Calculated properties

SnPbO2 (P4mm); PBE; theoretical E<sub>g</sub> 0.57 eV
SnHfS<sub>4</sub> (Cmmm); RPBE; theoretical E<sub>g</sub> 0.00 eV
In4Te2SeS, sheet; HSE06 (remark: doubtful: differences from other cells or methods may come from unequal k-meshes, smearings or other settings); theoretical E<sub>g</sub> 2.39 eV
VTiGe<sub>4</sub> (F222), +1.6% uniaxial strain along [100], other dimensions held; PBE; theoretical E<sub>g</sub> 0.00 eV
AgCu4Al5 (C2/m), +3.6% uniaxial strain along [010]; r2SCAN; theoretical E<sub>g</sub> 0.00 eV
GeSi<sub>2</sub>N<sub>4</sub> (Cc), +2% biaxial strain in the (001) plane, other dimensions held; PBE+D3; theoretical E<sub>g</sub> 2.86 eV
CdS (P6<sub>3</sub>/mmc); HSE06@PBE; theoretical E<sub>g</sub> 1.39 eV; vs measured: CdS (phase not stated): band gap 2.4 eV (bulk macrocrystals)
MnPS3 (C2/m), +2.25% uniaxial strain along [010], other dimensions held; PBE0; theoretical E<sub>g</sub> 3.71 eV; vs measured: unstrained MnPS3 (C2/m): band gap 3.0 eV
SmB5P (P4mm, #99); r2SCAN; theoretical E<sub>g</sub> 0.00 eV
Ru3Co2Ni (P-3m1), on the lattice of Fe3Co2Ni; r2SCAN; theoretical E<sub>g</sub> 0.00 eV
NbBiLi<sub>2</sub>O<sub>6</sub> (R-3), at 2 GPa; HSE06@PBE; theoretical E<sub>g</sub> 2.83 eV
NbTaO<sub>5</sub> (P2<sub>1</sub>/m), at 8 GPa; PBE; theoretical E<sub>g</sub> 2.17 eV
cubic Laves phase Al<sub>2</sub>La, at 1.5 GPa; LDA; theoretical E<sub>g</sub> 0.00 eV; vs measured: Al2La (Fd-3m) at ambient pressure: band gap 0 eV (a metal, no gap)
HfWO4 (P21), +3.6% uniaxial strain along [100]; r2SCAN; theoretical E<sub>g</sub> 0.00 eV
cinnabar-type HgSe, +0.75% biaxial strain in the (0001) plane; HSEsol; theoretical E<sub>g</sub> 1.17 eV; vs measured: unstrained HgSe (F-43m): band gap 0.0 eV (zero-gap material)
Fe4Co3Ni (P4/mmm); WC; theoretical E<sub>g</sub> 0.00 eV
Ti3SiO8 (C2/m); revPBE; theoretical E<sub>g</sub> 1.53 eV
ordered Ge<sub>0.5</sub>Si<sub>0.5</sub>O<sub>2</sub> (C2), C2 order with 75% unlike pairs; r²SCAN+D3(BJ); theoretical E<sub>g</sub> 5.01 eV
ordered Hf<sub>0.75</sub>Zr<sub>0.25</sub>O<sub>2</sub> (Pmm2); PBEsol; theoretical E<sub>g</sub> 4.29 eV
ordered WSe<sub>1.5</sub>Te<sub>0.5</sub> (P3m1), +1% biaxial strain in the (0001) plane; PBE0@PBE; theoretical E<sub>g</sub> 1.88 eV
Co<sub>7</sub>Rh<sub>3</sub> (P3m1), +1% biaxial strain in the (0001) plane; LDA; theoretical E<sub>g</sub> 0.00 eV
GaSe, freestanding sheet; HSE06; theoretical E<sub>g</sub> 2.76 eV
Ti<sub>2</sub>YLaO<sub>6</sub> (P4/mmm), at 9 GPa; RPBE; theoretical E<sub>g</sub> 0.00 eV
PbCsClBr<sub>2</sub> (P4/mmm), at 2 GPa; HSE06; theoretical E<sub>g</sub> 2.21 eV; vs measured: PbCsClBr2 (phase not stated) at ambient pressure: band gap 2.57 eV (polycrystal)
orthorhombic WTe<sub>2</sub>, -2.4% biaxial strain in the (001) plane; MS2; theoretical E<sub>g</sub> 0.00 eV; vs measured: WTe2 (1T' monolayer, Pmn21): band gap 0.06 eV (monolayer, film, doped, ARPES)
half-Heusler TaFeSb (F-43m), +1% biaxial strain in the (001) plane; LDA; theoretical E<sub>g</sub> 0.79 eV; vs measured: unstrained TaFeSb (F-43m): band gap 0.53 eV (room-temperature FTIR reflectance)
ordered Sc<sub>0.5</sub>Al<sub>0.5</sub>N (P3m1), on the lattice of ScGaN2; HSE06; theoretical E<sub>g</sub> 4.28 eV
ordered SnZn<sub>0.5</sub>Cd<sub>1.5</sub>S<sub>0.5</sub>Se<sub>2.5</sub> (P3m1); RPBE; theoretical E<sub>g</sub> 0.56 eV
ordered GaP<sub>0.5</sub>As<sub>0.5</sub> (P-4m2), on the lattice of In2PAs; HSE06; theoretical E<sub>g</sub> 0.22 eV; vs measured: unstrained GaP0.5As0.5 (alloy, F-43m): band gap 2.05 eV
MgTe (P6<sub>3</sub>/mmc), at 6 GPa; revPBE; theoretical E<sub>g</sub> 0.81 eV; vs measured: MgTe (F-43m) at ambient pressure: band gap 3.67 eV (2 K)
TiNb2TaC4 (P2/m), +4.5% uniaxial strain along [100]; PBE; theoretical E<sub>g</sub> 0.00 eV
InGaAlAs3 (P3m1); GW (G₀W₀@PBE); theoretical E<sub>g</sub> 0.61 eV